B2 GdMg (Pm-3m): calculated and measured properties

### Volume
| source | value | notes |
|---|---|---|
| MACE-MPA-0 (machine-learned potential) | 27.93 Å³/atom | calculated |
| PBEsol | 27.01 Å³/atom | calculated |
| PET-OMat-S (machine-learned potential) | 28.19 Å³/atom | calculated |
| PBE | 28.2 Å³/atom | calculated |
| r2SCAN | 28.05 Å³/atom | calculated |
| experiment | 27.96 Å³/atom | diffraction |

### Density
| source | value | notes |
|---|---|---|
| PBEsol | 5.582 g/cm³ | calculated |
| PBE | 5.34 g/cm³ | calculated |
| experiment | 5.442 g/cm³ | CsCl type, powder, 302 K, X-ray diffraction |

### Lattice constant a
| source | value | notes |
|---|---|---|
| PBEsol | 3.78 Å | calculated |
| experiment | 3.818 Å | CsCl type |